Computed values

At the r2SCAN level, hexagonal GaN shows a ΔHf of -0.6 eV per atom. In experiments on it, the formation enthalpy is -100 kJ/mol. At the r2SCAN+rVV10 level, LiIn4Al3As6Te2 in P-4m2 shows a ΔHf of -0.5 eV per atom. At the PBEsol level, rock-salt ScN in Fm-3m shows a ΔHf of -2.1 eV per atom. Experimentally, it has a formation enthalpy of -313.8 kJ/mol (298.15 K). According to r2SCAN, PtCd4 in Im-3m (spin-restricted) has a ΔHf of -0.3 eV per atom. According to r2SCAN, YCu5S4 in R3m has a ΔHf of -0.7 eV per atom. According to r2SCAN, Sc2CoRhGe2 in P2_1/m has a ΔHf of -0.9 eV per atom. According to r2SCAN+rVV10, Zr2Hg4In2N in P-3m1 has a ΔHf of -0.5 eV per atom. According to r2SCAN+U+rVV10, Ni2SiO4 in Fd-3m has a ΔHf of -2.0 eV per atom. As measured, it has a formation enthalpy of -328 kcal/mol (spinel, 298 K). According to r2SCAN+U, CoRhO3 in R3c has a ΔHf of -1.1 eV per atom. According to r2SCAN, Y4Al2C5 in P2/m has a ΔHf of -0.5 eV per atom. According to rev-vdW-DF2, Ru11HClO47 in P1 has a ΔHf of -0.7 eV per atom. According to r2SCAN, BeB2O4 in I-42d has a ΔHf of -2.6 eV per atom. At the r2SCAN level, TiSnF6 in Fm-3m shows a ΔHf of -3.2 eV per atom. At the r2SCAN+rVV10 level, La4YAu2Bi in I4/mcm shows a ΔHf of -0.8 eV per atom. According to r2SCAN, CuMg4Zn12Be2AlTe20 in I-4 has a ΔHf of -0.6 eV per atom. At the r2SCAN+rVV10 level, LaI2Cl in Cmcm shows a ΔHf of -2.1 eV per atom. According to HSEsol, Cu7GaAl6O14 in R-3 has a ΔHf of -2.2 eV per atom. At the r2SCAN+rVV10 level, Hg2ScIn3Sn2S12 in C2/m shows a ΔHf of -0.8 eV per atom. According to r2SCAN+rVV10, SiO2 in P-1 has a ΔHf of -3.0 eV per atom. Experimentally, SiO2 (alpha, P3121) has a formation enthalpy of -910.94 kJ/mol (298 K). At the optB86b-vdW level, Tl2SrTe2 in P-3m1 shows a ΔHf of -0.8 eV per atom. According to r2SCAN, Pb2(PO4)Cl in P2_1/c has a ΔHf of -2.0 eV per atom. At the r2SCAN+rVV10 level, CoO(OH) in P6_3mc (spin-restricted) shows a ΔHf of -1.3 eV per atom. At the r2SCAN level, Y6Al2N in Fm-3m shows a ΔHf of -0.6 eV per atom. According to r2SCAN+U, Ni2MoO6 in Pbcn has a ΔHf of -1.3 eV per atom.